Computed values

PtK2C2, film, in (11-20) orientation,, approximately 10 Å thick, indexed in the ordered unit cell, with Rb on the outermost K sites; HSE06@PBE; computed minimum direct band gap: 1.658 eV
GeSe2 (germanium diselenide) [Fdd2, no. 43], (010) facet, 21.6-Å-thick slab; GGA-PBEsol; computed minimum direct band gap: 1.387 eV [measured: bulk GeSe2 (P21/c): band gap 2.5 eV (crystalline)]
Sb2SSeTe [R3m]; DFT-LDA; computed minimum direct band gap: 0.744 eV
Cd2MgS2Se [P3m1, no. 156]; HSE06@PBE; computed minimum direct band gap: 2.276 eV
AlGaIn2N4 [Cm, no. 8], (010) facet, 5.0-Å-thick slab; GGA-PBE; computed minimum direct band gap: 0.672 eV
ZnO (zinc(II) oxide), (10-10) facet, 5.6-Å-thick slab; HSE06@PBE; computed minimum direct band gap: 3.003 eV [measured: bulk ZnO (wurtzite, P63mc): band gap 3.37 eV]
GaIn3As4 [R3m], (11-20) surface, 4.3 Å film; HSE06+D3(BJ)-ATM; computed minimum direct band gap: 2.253 eV [measured: bulk In0.75Ga0.25As (alloy, F-43m): band gap 0.57 eV (12 K, band-to-band photoluminescence peak)]
Pb5Se3Te2 [C2/m, no. 12]; HSE; computed minimum direct band gap: 1.014 eV
AlGaIn3As5 [R3m, no. 160], (11-20) facet, 6.3-Å-thick slab; GGA-PBEsol; computed minimum direct band gap: 0.605 eV
chalcopyrite silver aluminum disulfide, (110) facet, 8.0-Å-thick slab; HSE; computed minimum direct band gap: 3.307 eV [measured: bulk AgAlS2 (chalcopyrite, I-42d): band gap 3.13 eV]
Al4P3As [Cm, no. 8], (010) facet, 9.8-Å-thick slab; HSE06@PBE; computed minimum direct band gap: 1.936 eV
wurtzite AlAs [P63mc], (10-10) surface, 3.4 Å film; HSE; computed minimum direct band gap: 3.343 eV [measured: bulk AlAs (zincblende, F-43m): smallest direct gap 2.95 eV (300 K)]
In4AlP3Sb2 [R3m], (11-20) surface, 6.4 Å film; DFT-LDA; computed minimum direct band gap: 0.450 eV
HfZrO3Te [Pmm2], sheet, 2 layers; HSE06@PBE; computed minimum direct band gap: 1.665 eV
HfO2, (100) film, about 10 Å thick, with Se for the outermost O; HSE06@PBE; computed minimum direct band gap: 1.858 eV
CdMgAsCl [P3m1, no. 156]; HSE; computed minimum direct band gap: 0.358 eV
2H-SiGe, (10-10) facet, 6.8 Å film with H-terminated surfaces; HSE06@PBE; computed minimum direct band gap: 1.730 eV
AlIn2ScN4, film, in (010) orientation,, approximately 8 Å thick, indexed in the ordered unit cell, with As on the outermost N sites; HSEsol; computed minimum direct band gap: 1.897 eV
3C-SiC [F-43m], (110) surface, 10.8 Å film, hydrogen-capped; GGA-PBEsol; computed minimum direct band gap: 1.798 eV [measured: bulk SiC (cubic, F-43m): smallest direct gap 6.0 eV (300 K)]
BiSnSbSe4 [R3m, no. 160], 2D sheet, 2 monolayers; r2SCAN+rVV10; computed minimum direct band gap: 0.466 eV
AlInSb2 [I-42d, no. 122]; HSE06@PBE; computed minimum direct band gap: 1.212 eV
Hf3S5Se [R3, no. 146], 2D sheet, 1-layer; r2SCAN+D3(BJ); computed minimum direct band gap: 2.107 eV [measured: bulk Hf3S5Se (alloy, P-3m1): band gap 1.73 eV (300 K, optical absorption edge)]
Al2O3 (aluminium oxide) [R-3, no. 148], (11-20) facet, 4.8-Å-thick slab; GGA-PBE; computed minimum direct band gap: 3.613 eV [measured: bulk Al2O3 (α, R-3c): band gap 8.8 eV (300 K)]
AlOCl (aluminum oxide chloride) [Pmmn, no. 59], 2D sheet, 3 monolayers; HSE06@PBE; computed minimum direct band gap: 7.432 eV
AlIn2P3 [Cc, no. 9]; HSE06@PBE; computed minimum direct band gap: 2.172 eV
marcasite-type iron diphosphide [Pnnm, no. 58], (010) facet, 16.9-Å-thick slab; HSEsol (remark: doubtful); computed minimum direct band gap: 1.348 eV
MoWTe4 [Cm, no. 8], 2D sheet, 2 monolayers; r2SCAN+rVV10; computed minimum direct band gap: 1.114 eV
Al4GaAs5 [Imm2, no. 44]; GGA-PBEsol; computed minimum direct band gap: 1.387 eV
Ti2AlKO6 [Amm2, no. 38], (110) facet, 4.3-Å-thick slab; HSE; computed minimum direct band gap: 4.880 eV
ZnCa2N2 [I4/mmm, no. 139], (110) facet, 10.0-Å-thick slab; r²SCAN; computed minimum direct band gap: 1.405 eV [measured: bulk ZnCa2N2 (crystalline ZnCa2N2, I4/mmm): smallest direct gap 1.9 eV (powder)]
rutile titania, (001) facet, 4.4-Å-thick slab; GGA-PBEsol; computed minimum direct band gap: 1.493 eV [measured: bulk TiO2 (rutile, P42/mnm): smallest direct gap 3.2 eV]
wurtzite mercuric sulfide; HSE; computed minimum direct band gap: 0.498 eV [measured: HgS (red HgS, P3121): band gap 2.1 eV]